Calculated properties

Within PBEsol, tetragonal CdTi (space group P4/nmm) is found to have a resistivity ρ at 300 K of 22.2 μΩ cm.
Within r2SCAN, hexagonal WTa$_{2}$N$_{3}$ (space group P$\bar{6}$2m) (remark: without LO-TO splitting) is found to have an ω$_{max}$(Γ) of 666 cm^-1.
tetragonal AlPN$_{2}$ (space group P$\bar{4}$m2) was studied in PBE, where its mean density of states in a window of roughly ±0.2 eV centred on E$_{F}$ equals 0.189 states/eV per atom.
Within PBEsol, hexagonal BiBaLi (space group P6$_{3}$/mmc) (on the lattice of LiBaSb) is found to have a calculated E$_{gap}$ of 0.42 eV.
cubic Cu$_{2}$AgGe (space group Fm$\bar{3}$m) was studied in PBEsol, where its minimum optical phonon frequency ω$_{min}$ at the Γ point (imaginary modes negative) equals 127.0 cm^-1.
cubic CdMg$_{2}$ (space group Fm$\bar{3}$m) (on the lattice of Mg2Sn) was studied in PBEsol, where its mean density of states in a window of roughly ±0.2 eV centred on E$_{F}$ equals 0.500 states/eV per atom, its average Fermi velocity equals 9.309 10⁵ m/s, its direction-averaged Drude plasma frequency equals 7.042 eV and its direction-averaged resistivity scaling figure of merit (ρ$_{0λ}$) equals 10.25 10⁻¹⁶ Ω m².
cubic YB$_{6}$ (space group Pm$\bar{3}$m) was studied in PBEsol, where its mean density of states in a window of roughly ±0.2 eV centred on E$_{F}$ equals 0.121 states/eV per atom.
Measurements on SrTe (Fm-3m) find a smallest direct gap of 3.6 eV (optical spectroscopy). Within LDA, rock-salt SrTe is found to have a calculated E$_{gap}$ of 1.41 eV.